Calculated properties

[HSE06@PBE] GeSi3O8 (space group C2/m): calculated direct gap E_g,dir = 5.541 eV
[GW (G₀W₀@PBE)] LaYAlGaO6 (space group R3): calculated direct gap E_g,dir = 6.402 eV
[DFT (PBE)] HfZrO4 (space group Cmmm), +1.5% biaxial strain in the (001) plane: calculated direct gap E_g,dir = 3.529 eV
[HSE06@PBE] Cs2AgYCl6 (space group Fm-3m): calculated direct gap E_g,dir = 5.958 eV
[GLLB-SC] ZnGaS2Cl (space group P2/m), at a pressure of 4.5 GPa: calculated direct gap E_g,dir = 2.114 eV
[DFT (PBEsol)] SnGe2SeTe2 (space group P3m1): calculated direct gap E_g,dir = 0.333 eV
[r²SCAN+rVV10] GeSi3 (space group R3m), -1.5% (0001) biaxial strain: calculated direct gap E_g,dir = 1.658 eV
[hybrid DFT (HSE06)] Rb4TiPtF12 (space group P-3m1): calculated direct gap E_g,dir = 4.990 eV
[r²SCANh] Sc2InGaO6 (space group P-3m1), under uniaxial strain of +1.5% in the [0001] direction, other dimensions fixed: calculated direct gap E_g,dir = 3.292 eV
[HSE06@PBE] GaAl2N3 (space group P3m1), +1.5% (10-10) biaxial strain: calculated direct gap E_g,dir = 4.042 eV [experimental value: GaAl2N3 (alloy, P63mc): band gap = 4.87 eV (film, optical transmittance and reflectance)]
[optB88-vdW] rhombohedral germanium telluride: calculated direct gap E_g,dir = 0.917 eV
[DFT (PBEsol)] Mg3PSb (space group P3m1), at a pressure of 2 GPa: calculated direct gap E_g,dir = 0.774 eV